{"formula": "C₂N₂Te₃", "sg": "#62", "case": "(100) in-plane biaxial strain of +2.4%", "xc": "rVV10", "volume [Å³ per atom]": 26.2}
{"formula": "SrCu₂O₂ (strontium copper oxide)", "sg": "#141", "case": "+0.75% uniaxial strain parallel to [110]", "xc": "DFT-r2SCAN", "hole mass (harmonic mean over directions) [m_e]": 0.787, "energy relative to the unstrained cell [meV/atom]": 0.103, "uniaxial stress, positive in tension [GPa]": 0.421}
{"formula": "ZnGd₃O (zinc gadolinium oxide)", "sg": "#166", "xc": "DFT-r2SCAN", "transverse speed of sound in a polycrystal [km/s]": 2.355, "elastic Debye temperature [K]": 279.2}
{"formula": "wurtzite gallium phosphide", "sg": "#186", "xc": "SevenNet-0 (machine-learned potential)", "volume [Å³ per atom]": 20.9, "experiment": "GaP (F-43m): volume 20.24 Å³/atom (diffraction)"}
{"formula": "BaCuSeF", "sg": "P4/nmm", "case": "on the lattice of SrCuSeF", "xc": "DFT-HSE06", "theoretical smallest direct gap [eV]": 2.530, "hole mass (harmonic mean over directions) [m_e]": 0.647, "experiment": "unstrained BaCuSeF (P4/nmm): band gap 3.0 eV (optical measurement)"}
{"formula": "Co3Rh5", "sg": "P4/mmm", "xc": "TASK", "magnetic moment [μB per atom]": 1.33}
{"formula": "Pt7Ni4", "sg": "P-1", "case": "+2% biaxial strain in the (010) plane, other dimensions held", "xc": "DFT-PBEsol", "density of states within about 0.4 eV of the Fermi level [states/eV per atom]": 1.515, "spin polarisation near the Fermi level [%]": -36.89, "largest spin moment on one atom [μB]": 0.789, "mean in-plane stress, positive in tension [GPa]": 10.13}
{"formula": "Mn3SnN", "sg": "Cmcm", "xc": "DFT-r2SCAN", "remark": "doubtful: it relaxed to a cell whose proportions differ from the given one's by over 8%", "magnetic moment [μB per atom]": 2.10, "experiment": "Mn3SnN (perovskite, Pm-3m): saturation moment per atom 0.396 μB (ferromagnetic, per Mn atom)"}